Computed values

Compound; Symmetry; System; Theory; Remark; Result; experimental value
Mn2AlAs3 (manganese aluminum arsenide); P-6m2, no. 187; 9 GPa; PBE; -; "density of electronic states g(E) within roughly 0.2 eV on either side of the Fermi level 0.640 states/eV per atom; largest on-site spin moment 0.000 Bohr magnetons"; -
intermetallic AlAg2Ni; Pmm2, no. 25; 12 GPa; PBEsol; -; density of electronic states g(E) within roughly 0.2 eV on either side of the Fermi level 0.389 states/eV per atom; -
intermetallic NiCu2Al; P2/m, no. 10; -; LDA; -; "density of electronic states g(E) within roughly 0.2 eV on either side of the Fermi level 0.430 states/eV per atom; mean Fermi velocity ⟨vF⟩ 5.524 10⁵ m/s"; -
TiMo; P4/mmm; -; PBE; -; "density of electronic states g(E) within roughly 0.2 eV on either side of the Fermi level 1.310 states/eV per atom; mean Fermi velocity ⟨vF⟩ 3.951 10⁵ m/s; spin polarization around the Fermi energy -5.50 %; largest on-site spin moment 0.203 Bohr magnetons; Drude plasma energy ħω_p averaged over directions 6.874 eV; basal-plane Drude plasma energy ħω_p 6.987 eV"; -
L10 NiFe; P4/mmm, no. 123; -; LDA; -; "density of electronic states g(E) within roughly 0.2 eV on either side of the Fermi level 0.791 states/eV per atom; mean Fermi velocity ⟨vF⟩ 3.633 10⁵ m/s; spin polarization around the Fermi energy -4.29 %; largest on-site spin moment 2.288 Bohr magnetons"; NiFe (alloy, Fm-3m): ordered moment 2.6 μB (for Fe, neutron diffuse scattering)
In3Sn; Cmmm; -1.5% biaxial strain in the (010) plane; revPBE; -; "density of electronic states g(E) within roughly 0.2 eV on either side of the Fermi level 0.451 states/eV per atom; mean Fermi velocity ⟨vF⟩ 9.779 10⁵ m/s"; -
RuNi; R-3m; -0.8% biaxial strain in the (0001) plane; PBE; -; "density of electronic states g(E) within roughly 0.2 eV on either side of the Fermi level 1.375 states/eV per atom; mean Fermi velocity ⟨vF⟩ 3.559 10⁵ m/s; total energy per atom referenced to zero strain 3.086 meV per atom; average in-plane stress (tensile positive) -4.662 GPa"; -
Si3C2Ge; I-4m2, no. 119; -; revTPSS; -; density of electronic states g(E) within roughly 0.2 eV on either side of the Fermi level 0.197 states/eV per atom; -
intermetallic CoPt2NiAl4; Amm2, no. 38; (001) plane strained biaxially by +1.5%; BLYP; -; density of electronic states g(E) within roughly 0.2 eV on either side of the Fermi level 0.491 states/eV per atom; -
intermetallic TiCuSn; P63mc, no. 186; sheared by +3% between the [1-100] and [11-20] axes; PBEsol; -; "density of electronic states g(E) within roughly 0.2 eV on either side of the Fermi level 0.526 states/eV per atom; total energy per atom referenced to zero strain 2.756 meV per atom; shear stress component 1.793 GPa"; -
hexagonal close-packed Pt; -; -; PBEsol; -; "density of electronic states g(E) within roughly 0.2 eV on either side of the Fermi level 1.859 states/eV per atom; E − E_fcc 62.85 meV per atom"; -
intermetallic AuPdGa2; Fm-3m, no. 225; -; LDA+SOC; -; "density of electronic states g(E) within roughly 0.2 eV on either side of the Fermi level 0.301 states/eV per atom; mean Fermi velocity ⟨vF⟩ 8.859 10⁵ m/s"; -
Co2RuPd2Si5 (cobalt ruthenium palladium silicide); P4mm, no. 99; -; LDA; -; density of electronic states g(E) within roughly 0.2 eV on either side of the Fermi level 0.524 states/eV per atom; -
Au3In2Bi; C2/m; -; r2SCAN; -; density of electronic states g(E) within roughly 0.2 eV on either side of the Fermi level 0.360 states/eV per atom; -
intermetallic AgCuAl; P3m1, no. 156; +1.2% uniaxial strain parallel to [0001]; PBE; -; "density of electronic states g(E) within roughly 0.2 eV on either side of the Fermi level 0.305 states/eV per atom; mean Fermi velocity ⟨vF⟩ 9.289 10⁵ m/s"; -
Ba2TiTaO6 (barium titanium tantalum oxide); P4/mmm, no. 123; -; PBEsol; -; density of electronic states g(E) within roughly 0.2 eV on either side of the Fermi level 0.221 states/eV per atom; -
Hf2TiC3 (hafnium titanium carbide); I4/mmm, no. 139; -; LDA; -; density of electronic states g(E) within roughly 0.2 eV on either side of the Fermi level 0.142 states/eV per atom; -
Ni4GeSi3; R3, no. 146; (0001) plane strained biaxially by -3.6%; PBEsol; -; density of electronic states g(E) within roughly 0.2 eV on either side of the Fermi level 0.476 states/eV per atom; -
Li4CuAsF3; P6/mmm, no. 191; 4.5 GPa; revPBE; -; density of electronic states g(E) within roughly 0.2 eV on either side of the Fermi level 0.431 states/eV per atom; -
RbNb2O5 (rubidium niobium oxide); Cmmm, no. 65; (001) plane strained biaxially by -0.75%; r2SCAN; -; "density of electronic states g(E) within roughly 0.2 eV on either side of the Fermi level 0.205 states/eV per atom; total energy per atom referenced to zero strain 2.224 meV per atom; average in-plane stress (tensile positive) -3.450 GPa"; -
intermetallic NbW; Cmmm, no. 65; -; WC; -; "density of electronic states g(E) within roughly 0.2 eV on either side of the Fermi level 0.603 states/eV per atom; mean Fermi velocity ⟨vF⟩ 7.744 10⁵ m/s"; -
Ta2AlCN2; Pm; -; PBEsol; -; density of electronic states g(E) within roughly 0.2 eV on either side of the Fermi level 0.349 states/eV per atom; -
CuCo2CrO4 (copper cobalt chromium oxide); C2/m, no. 12; (001) plane strained biaxially by -1%; PBEsol; -; "density of electronic states g(E) within roughly 0.2 eV on either side of the Fermi level 0.236 states/eV per atom; spin polarization around the Fermi energy 19.02 %; largest on-site spin moment 3.269 Bohr magnetons; total energy per atom referenced to zero strain 2.602 meV per atom; average in-plane stress (tensile positive) -3.815 GPa"; -
Sr2Hf2SiCl5; Immm, no. 71; -; r2SCAN; doubtful; density of electronic states g(E) within roughly 0.2 eV on either side of the Fermi level 0.241 states/eV per atom; -